[r2SCAN-L] AlInWO₆ in #149: orientationally averaged effective hole mass (harmonic average) = 0.976 mₑ
[GFN1-xTB (tight binding)] GeSi₃ in #59, +1.5% biaxial strain in the (001) plane: calculated Eg (direct) = 0.428 eV
[PET-OMat-S (machine-learned potential)] SnSiGe₂ in #42, +3% biaxial strain in the (010) plane: energy difference ΔE with respect to the unstrained lattice = 15.46 meV/atom, avg. in-plane stress (+ = tension) = 2.858 GPa
[HSE06] KYS₂ in #164: cell volume per atom = 26 A^3/atom; vs measured: KYS2 (R-3m): volume = 25.54 Å³/atom (293 K, diffraction)
[PBEsol] CuAu-type CuInS₂, +1% biaxial strain in the (100) plane (remark: without LO-TO splitting): maximum zone-center phonon frequency (no LO-TO splitting) = 299 cm^-1; vs measured: unstrained CuInS2 (I-42d): highest zone-centre phonon = 328 cm⁻¹ (infrared spectroscopy)
[r²SCAN] Pb5Se3Te2 in Immm (remark: without LO-TO splitting): maximum zone-center phonon frequency (no LO-TO splitting) = 139 cm^-1
[PBEsol] MgCdZn₃Te₅ in #160: effective mass of electrons = 0.09 mₑ
[HSE06] CsRbK₂Cd₄As₄ in #12: effective mass of electrons = 0.04 mₑ
[PBEsol] Rb2KIrCl6 in I4/m (remark: doubtful): orientationally averaged effective hole mass (harmonic average) = 7.232 mₑ
[HSE06+BSE] BaTiV₂O₈ in #164: exciton binding energy (lowest direct state) = 0.766 eV, RI at 589 nm (incl. excitons) = 2.253
[HSE06] SrPbHgO₂ICl in #8: calculated Eg (direct) = 3.703 eV
[PBEsol] HfNi₄Al₃ in #123: bulk modulus B = 170 GPa